orthorhombic indium vanadate (#65)
functional: PBE
volume: 11.7 Å^3/atom
measured: InVO4 (Cmcm): volume 13.53 Å³/atom (diffraction)

Pb3ZnS4 (R-3m), at 6 GPa
functional: PBE+D3
volume: 22.1 Å^3/atom

Cu3In (P-3m1), at 2 GPa
functional: PET-OMat-S (machine-learned potential)
volume: 14.7 Å^3/atom

orthorhombic RuNbO$_{4}$ (#65)
functional: PET-OMat-S (machine-learned potential)
volume: 11.5 Å^3/atom

HgGaSSe (R3m)
functional: LDA
volume: 22.7 Å^3/atom

orthorhombic zinc orthostannate (#55)
functional: rigid-ion Morse (force field)
volume: 11.4 Å^3/atom

Al3InAs4 (P-43m), -0.5% uniaxial strain along [110]
functional: GFN1-xTB (tight binding)
volume: 22.6 Å^3/atom

rhombohedral silver antimony sulfide (#160)
functional: PBEsol
volume: 22.8 Å^3/atom
measured: AgSbS2 (C2/c): volume 23.17 Å³/atom (diffraction)

trigonal Ge$_{2}$C (#156)
functional: MACE-MPA-0 (machine-learned potential)
volume: 15.2 Å^3/atom

monoclinic GeSiO$_{4}$ (#5), biaxial ε$_{∥}$ = +1.5%, (001) plane
functional: PET-MAD-S 1.6 (machine-learned potential)
volume: 15.9 Å^3/atom

MoSn3S7Te (R3m)
functional: SevenNet-0 (machine-learned potential)
volume: 24.9 Å^3/atom

monoclinic HfTaC$_{2}$ (#12), C2/m ordered phase
functional: PBE
volume: 11.8 Å^3/atom

monoclinic SbAuS$_{3}$ (#15)
functional: r2SCAN
volume: 23.0 Å^3/atom

trigonal TiMoSe$_{4}$ (#164)
functional: rev-vdW-DF2
volume: 20.7 Å^3/atom

tetragonal K$_{3}$CrF$_{7}$ (#127), uniaxial [100] strain of -1.5%
functional: PBE
volume: 16.5 Å^3/atom

monoclinic Ti$_{3}$VNi$_{2}$Al$_{6}$ (#10)
functional: PBE
volume: 14.6 Å^3/atom

tetragonal tungsten triselenide (#113)
functional: PET-OMAD-S (machine-learned potential)
remark: doubtful: it relaxed to a cell whose proportions differ from the given one's by over 8%
volume: 35.0 Å^3/atom

monoclinic W$_{2}$S$_{3}$Se (#8), uniaxial [010] strain of -0.5%
functional: MACE-MPA-0+D3(BJ) (machine-learned potential)
volume: 18.3 Å^3/atom

Hf3NbN4 (C2/m), -2.4% biaxial strain in the (010) plane
functional: PBE
volume: 11.2 Å^3/atom

tetragonal SnSi$_{4}$Ge$_{5}$ (#82), uniaxial [001] strain of +0.5%
functional: GFN1-xTB (tight binding)
volume: 23.9 Å^3/atom

trigonal FeCo$_{5}$Pd$_{2}$ (#156)
functional: EAM (force field)
volume: 12.3 Å^3/atom

hexagonal MoReTe$_{4}$ (#187)
functional: rev-vdW-DF2
volume: 26.2 Å^3/atom

monoclinic SnSi$_{7}$ (#6)
functional: LDA
volume: 21.0 Å^3/atom

monoclinic WMo$_{2}$GeSi$_{5}$ (#8)
functional: r2SCAN
volume: 13.7 Å^3/atom